At the r2SCAN+rVV10 level, S3 Se3 W1 Zr2 (#156) (remark: without LO-TO splitting) shows a highest phonon wavenumber at q = 0 (without LO–TO splitting) of 348 cm⁻¹.
According to evGW0@r2SCAN, GaNbO4 (gallium niobate) (#18) has a calculated direct band gap of 4.017 eV.
At the r2SCAN+D3(BJ) level, Cu2S (copper(I) sulfide) (#12) (remark: doubtful) shows a cell volume per atom of 14.1 Å^3/atom. In experiments on Cu2S (P43212), the volume is 15.02 Å³/atom (diffraction).
According to r2SCAN meta-GGA, Ac1 Cs1 Se1 Te1 (#160) (-0.5% uniaxial strain along [11-20]) has an ε(0) of 10.9.
According to DFT (PBEsol), Mn2RhIn (F-43m) (on the lattice of Mn2CoIn) has a net magnetization of 1.73 Bohr magnetons per atom.
At the DFT (PBEsol) level, Ba1 Ga1 Pd1 Si2 (#107) shows an elastic stiffness constant C33 of 132.1 GPa, an elastic stiffness constant C44 of 51.56 GPa, a direction-averaged Drude plasma frequency of 4.264 eV, a basal-plane Drude plasma energy ħω_p of 4.216 eV, a Drude ħω_p (c-axis component) of 4.358 eV and a mean ρ0 × λ over crystal directions of 19.64 10⁻¹⁶ Ω m².
At the PET-OMat-S (machine-learned potential) level, Lu1 Mo1 N3 (#40) (remark: without LO-TO splitting) shows a highest phonon wavenumber at q = 0 (without LO–TO splitting) of 893 cm⁻¹.
At the vdW-DF-cx level, TaPd2 (Immm) shows a cell volume per atom of 15.3 Å^3/atom. Measurements on it find a volume of 15.36 Å³/atom (diffraction).
According to MS1, C2 N2 Ta1 Zr3 (#187) has an enthalpy of formation of -1.18 eV per atom.
At the DFT-LDA level, Al1 Ga1 In2 Sb4 (#115) shows an isotropic shear modulus μ (Hill approximation) of 26.83 GPa, an E_VRH of 68.52 GPa, an elastic stiffness constant C11 of 91.82 GPa, an elastic stiffness constant C12 of 23.39 GPa, an elastic stiffness constant C13 of 38.93 GPa and an elastic stiffness constant C33 of 74.85 GPa.
According to HSE06 hybrid DFT, Cs2WO4 (cesium tungstate) (#121) has an enthalpy of formation of -2.17 eV per atom.
According to rVV10, Pd3TeS3Se2 (Cm) (on the lattice of Pt3TeS3Se2) has a lowest optical phonon frequency at Γ (imaginary shown as negative) of 70.00 cm⁻¹.
According to HSE06 hybrid DFT, Al4 Bi1 N1 P2 (#115) has an enthalpy of formation of -0.41 eV per atom.
According to PET-OMAD-S (machine-learned potential), InGa3P3Bi (R3m) (remark: without LO-TO splitting) has a highest phonon wavenumber at q = 0 (without LO–TO splitting) of 351 cm⁻¹.
According to r2SCAN meta-GGA, WMo (P21/m) has an electron-phonon interaction constant lambda of 0.327 and a 300 K electron mean free path of 15.45 nm.
According to DFT (PBEsol), Co1 H6 Lu1 (#166) (+2.25% biaxial strain in the (0001) plane, other dimensions held) has a strain-induced change in total energy of 5.091 meV per atom and an average in-plane stress (tensile positive) of 5.132 GPa.